Calculated properties

Q: What does MVS give for Y3Sb2S(10-10) surface (space group P-3m1) (14.4-Å-thick slab)?
A: The work function φ is 3.23 eV.

Q: What does HSE06 hybrid DFT give for IrRh2Pt(110) surface (space group P4/mmm) (3.8-Å-thick slab)?
A: The work function φ is 5.55 eV.

Q: What does DFT (PBEsol) give for Ra2AuO3(001) surface (space group Immm) (20.1-Å-thick slab)?
A: The work function φ is 1.50 eV.

Q: What does MS1 give for HfNi2As2(11-20) surface (space group P-3m1) (3.9-Å-thick slab)?
A: The work function φ is 4.68 eV.

Task: estimate the HSE06 hybrid DFT result for Ca4Pt3(10-11) surface (space group R-3m) (8.3-Å-thick slab).
Answer: work function φ 2.41 eV

Q: What does r2SCAN+SOC give for SrRhGa(100) surface (space group P4/nmm) (4.4-Å-thick slab)?
A: The work function φ is 3.07 eV.

Q: What does DFT (PBEsol) give for GdPtSi(100) surface (space group I4_1md) (8.2-Å-thick slab)?
A: The work function φ is 3.66 eV.

Task: estimate the HSE06 hybrid DFT result for Ti6RhCu(100) surface (space group I4/mmm) (4.3-Å-thick slab).
Answer: work function φ 4.03 eV

Task: estimate the mBEEF result for L10 TaIr(110) surface (8.1-Å-thick slab).
Answer: work function φ 4.77 eV

Q: What does DFT (PBEsol) give for the (11-20) surface of Cu2Sb3 (space group R-3c) (14.0 Å film)?
A: The work function φ is 4.53 eV.

Task: estimate the HSE06 hybrid DFT result for a (10-10) film of MgRh2 (with a thickness of about 13 Å).
Answer: work function φ 3.92 eV

Q: What does vdW-DF-cx give for B1 InSe(001) surface (8.7-Å-thick slab)?
A: The work function φ is 4.47 eV.
When InSe (R3m) is measured, the work function is 4.5 eV ((001) face, XPS secondary-electron cutoff).

Q: What does DFT (PBEsol) give for Pt3AgCu8(001) surface (space group C2/m) (6.4-Å-thick slab) (remark: doubtful: the cells may differ in a second way, such as a distortion that only some of them made, so their differences needn't come from the stated change)?
A: The work function φ is 5.16 eV.

Task: estimate the HISS result for Y4Ag2ZnAl(10-10) surface (space group R-3m) (5.8-Å-thick slab).
Answer: work function φ 3.41 eV

Q: What does HSE06 hybrid DFT give for Sc2HfPd3Ge3(010) surface (space group Amm2) (11.6-Å-thick slab)?
A: The work function φ is 3.58 eV.

Q: What does rev-vdW-DF2 give for a sheet of ordered CuS0.5Te0.5 (space group P4mm) (3 layers thick) (remark: doubtful)?
A: The work function φ is 6.31 eV.